With HSE, we obtain for corundum-type Ga2O3 a calculated band gap of 4.63 eV. Measurements on Ga2O3 (R-3c) find a band gap of 5.1 eV (α, corundum).
Calculations on orthorhombic HgO with HSE06+D3 (remark: doubtful: two programs disagree under rVV10) yield a calculated band gap of 2.59 eV. In the lab, it shows a band gap of 1.9 eV (powder).
Calculations on InNiF6 (R-3) (under uniaxial strain of -1.5% in the [0001] direction) with HSE (remark: doubtful: the run may have ended in a false, metastable or unconverged electronic or spin state) yield a calculated band gap of 1.98 eV.
With GW (G₀W₀@PBE), we obtain for ScZnInO4 (Imma) a calculated band gap of 3.79 eV.
With r²SCAN+SOC, we obtain for Ta5MoCN5 (P3m1) a calculated band gap of 0.00 eV.
With GGA-PBEsol, we obtain for Zn2CdHgS4 (P-42m) a calculated band gap of 0.90 eV.
With LDA, we obtain for Fe3RuAl8 (Immm) a calculated band gap of 0.00 eV.
With CAM-B3LYP, we obtain for CsHF (C2/m) (+1.5% strain along the [100] axis, no transverse cell relaxation) a calculated band gap of 10.30 eV.
With HSE, we obtain for Gd2Si2O7 (C2/m) (at 10 GPa) a calculated band gap of 6.41 eV.
Calculations on TlFeB2O6 (R-3) (on the lattice of InFeB2O6) with HSE yield a calculated band gap of 3.14 eV.
Calculations on Sc3AuO6 (P-1) with DD-RSH-CAM yield a calculated band gap of 4.60 eV.
Calculations on LiNbO3 (P4mm) with QSGW yield a calculated band gap of 4.83 eV. When LiNbO3 (R3c) is measured, the optical gap is 3.79 eV.
Calculations on TeP2O6F2 (P-3) ((0001) plane strained biaxially by -0.5%) with r²SCANh yield a calculated band gap of 5.08 eV.
Calculations on PtSnSeS2 (C2/m) ((010) plane strained biaxially by -0.75%) with HISS yield a calculated band gap of 2.33 eV.
With GGA-PBEsol, we obtain for Pd2Ni3In3 (P-62m) a calculated band gap of 0.00 eV.
With GGA-PBEsol, we obtain for Ti2Al (Cmcm) (at the lattice parameters of V2Al) a calculated band gap of 0.00 eV.